{"compound": "BiSbTe3", "space_group": "R3m", "method": "HSEsol", "theoretical minimum direct energy gap [eV]": 0.510}
{"compound": "NaYbS2", "space_group": "R-3m", "system": "(11-20)-oriented surface, slab thickness = 5.8 Å", "method": "HSE06", "remark": "4f levels left out", "theoretical minimum direct energy gap [eV]": 2.808}
{"compound": "FeTeSe", "space_group": "Pmn2_1", "method": "HSE06", "theoretical minimum direct energy gap [eV]": 1.473}
{"compound": "thortveitite-type indium disilicate", "method": "PBE+D3(BJ)", "theoretical minimum direct energy gap [eV]": 2.677}
{"compound": "wurtzite indium nitride", "space_group": "P6_3mc", "system": "(10-10)-oriented surface, slab thickness = 9.3 Å", "method": "r2SCAN", "theoretical minimum direct energy gap [eV]": 0.473, "measured": "bulk InN (P63mc): band gap 0.7 eV (photoluminescence)"}
{"compound": "MoSTe", "space_group": "P6_3mc", "method": "WC", "theoretical minimum direct energy gap [eV]": 1.385}
{"compound": "Bi2O2Se", "space_group": "I4/mmm", "system": "(101) surface, 11.1 Å film", "method": "revPBE+D3(BJ)", "theoretical minimum direct energy gap [eV]": 1.499}
{"compound": "bismuth oxysulfide (Bi2O2S)", "space_group": "I4/mmm", "system": "(100)-oriented surface, slab thickness = 3.8 Å", "method": "SCAN", "theoretical minimum direct energy gap [eV]": 1.857}
{"compound": "GeSiO4", "space_group": "Cmmm", "system": "(010) surface, 12.3 Å film", "method": "PBE", "theoretical minimum direct energy gap [eV]": 1.969}
{"compound": "InAlN2", "space_group": "R3m", "method": "HSE06@PBE", "theoretical minimum direct energy gap [eV]": 1.929, "measured": "Al0.5In0.5N (alloy, wurtzite, P63mc): optical gap 2.56 eV (film, sputtered on sapphire, degenerate n-type 10^20-10^21 cm-3, Burstein-Moss shifted)"}
{"compound": "HfZrSe4", "space_group": "C2/m", "system": "sheet, 3 layers", "method": "PBE0@PBE", "remark": "doubtful: the step to a band edge, which was taken from another method's bands, may not hold here", "theoretical minimum direct energy gap [eV]": 1.723}
{"compound": "GeSiN2O", "space_group": "P2_1", "system": "(001)-oriented surface, slab thickness = 9.7 Å", "method": "HSE06@PBE", "theoretical minimum direct energy gap [eV]": 4.227}
{"compound": "Mg5S4Te", "space_group": "I-4m2", "system": "(100)-oriented surface, slab thickness = 4.1 Å", "method": "r2SCAN+rVV10", "theoretical minimum direct energy gap [eV]": 1.629}
{"compound": "wurtzite boron phosphide", "space_group": "P6_3mc", "system": "(10-10)-oriented surface, slab thickness = 11.0 Å", "method": "PBEsol", "theoretical minimum direct energy gap [eV]": 1.400, "measured": "BP (F-43m): smallest direct gap 4.25 eV (film, photo- and electroreflectance)"}
{"compound": "WSTe", "space_group": "P-3m1", "method": "HSE06@PBE", "theoretical minimum direct energy gap [eV]": 2.049}
{"compound": "ZrSiC2", "space_group": "P6_3mc", "system": "(11-20)-oriented surface, slab thickness = 8.2 Å", "method": "PBEsol", "remark": "doubtful: the cells may differ in a second way, such as a distortion that only some of them made, so their differences needn't come from the stated change", "theoretical minimum direct energy gap [eV]": 0.948}
{"compound": "beta-gallium(II) sulfide", "method": "HSE06", "theoretical minimum direct energy gap [eV]": 2.595, "measured": "smallest direct gap 3.05 eV (hexagonal)"}
{"compound": "InSbSTe2", "space_group": "R3m", "method": "LDA (VWN)", "remark": "doubtful: the gap is so narrow that the bands may be crossed or inverted", "theoretical minimum direct energy gap [eV]": 0.807}
{"compound": "lanthanum yttrium oxide (LaYO3)", "space_group": "P3m1", "system": "(11-20)-oriented surface, slab thickness = 3.8 Å", "method": "PBE0@PBE", "theoretical minimum direct energy gap [eV]": 5.303}
{"compound": "Mg3Zn2O5", "space_group": "Immm", "method": "HSE06", "theoretical minimum direct energy gap [eV]": 4.544}
{"compound": "PbSnO2", "space_group": "P4/nmm", "method": "PBE+D3", "theoretical minimum direct energy gap [eV]": 1.707}
{"compound": "Na2Mg2SbAs", "space_group": "Pmma", "system": "(110)-oriented surface, slab thickness = 9.0 Å", "method": "PBEsol", "theoretical minimum direct energy gap [eV]": 0.891}
{"compound": "lead bromide (PbBr2)", "space_group": "Cmce", "system": "two-dimensional crystal, 1 monolayer", "method": "r2SCAN", "theoretical minimum direct energy gap [eV]": 3.633, "measured": "bulk PbBr2 (Pnma): band gap 4.1 eV (8 K, two-photon excitation spectroscopy)"}
{"compound": "Mg2CdZnO4", "space_group": "P3m1", "system": "(11-20)-oriented surface, slab thickness = 6.6 Å", "method": "HSE06", "theoretical minimum direct energy gap [eV]": 3.205}